Simulation summary

Within rev-vdW-DF2, SnMoS4 in P-6m2 (-2.4% biaxial strain in the (0001) plane) is found to have a strain normal to the (0001) plane of 1.017 %.
zabuyelite (Li2CO3) in C2/c (-1.5% biaxial strain in the (100) plane) was studied in PBE (remark: doubtful), where its hole mass (harmonic mean over directions) equals 5.358 m_e.
Within SevenNet-0 (machine-learned potential), α-quartz SiO$_{2}$ in P3$_{2}$21, No. 154 is found to have an elastic constant C44 of 54.64 GPa, a Poisson's ratio (Hill average) of 0.058, a longitudinal speed of sound in a polycrystal of 6.088 km/s, a transverse speed of sound in a polycrystal of 4.171 km/s and an elastic Debye temperature of 569.8 K. In experiments on it, the C44 is 57.94 GPa (alpha quartz, single crystal), the Poisson's ratio is 0.084 (alpha quartz), the longitudinal speed of sound is 5970 m/s, or 5.97 km/s (quartz, mean over crystal orientations), the transverse speed of sound is 4.09 km/s (295 K, Voigt-Reuss-Hill average of measured elastic constants) and the Debye temperature is 602 K (hexagonal, from elastic constants, from elastic data).
Within PBEsol, YN in P6$_{3}$/mmc, No. 194 is found to have a lowest optical phonon at the zone centre (negative if imaginary) of 118.0 cm⁻¹.
Within SevenNet-0 (machine-learned potential), Sr$_{3}$HfTi$_{2}$O$_{9}$ in P4/mmm, No. 123 (+0.5% (100) biaxial strain) is found to have a volume of 13.1 Å³/atom.
Within MACE-MPA-0 (machine-learned potential), GaTa in Cmmm (-3% uniaxial strain along [010]) is found to have a lowest optical phonon at the zone centre (negative if imaginary) of 72.70 cm⁻¹.
IrCo$_{2}$ in C2/c, No. 15 was studied in PBE, where its shortest distance from Co to its first shell of neighbours equals 2.559 Å and its longest distance from Co to its first shell of neighbours equals 2.622 Å.
Within rSCAN, a 2D form of CrMoO$_{6}$ (isotropic in-plane strain of -0.5%) is found to have a mean electron mass of 1.03 m_e.
In$_{2}$SeS in R3m, No. 160 (+0.75% (0001) biaxial strain) was studied in PBE+D3(BJ), where its volume equals 28.0 Å³/atom.
CdCl$_{2}$ in Pbcn, No. 60 was studied in HSE06@PBE, where its calculated band gap equals 3.83 eV. When CdCl2 (phase not stated) is measured, the band gap is 6.7 eV (35 K, approximate, onset of interband transition above exciton peak, reflectance).
ScInN2 in R-3m (-2.4% biaxial strain in the (0001) plane) was studied in PBE, where its mean electronic relative permittivity equals 8.745.
Within HSEsol, CdPbO$_{2}$ in P4/nmm, No. 129 is found to have a calculated band gap of 2.25 eV.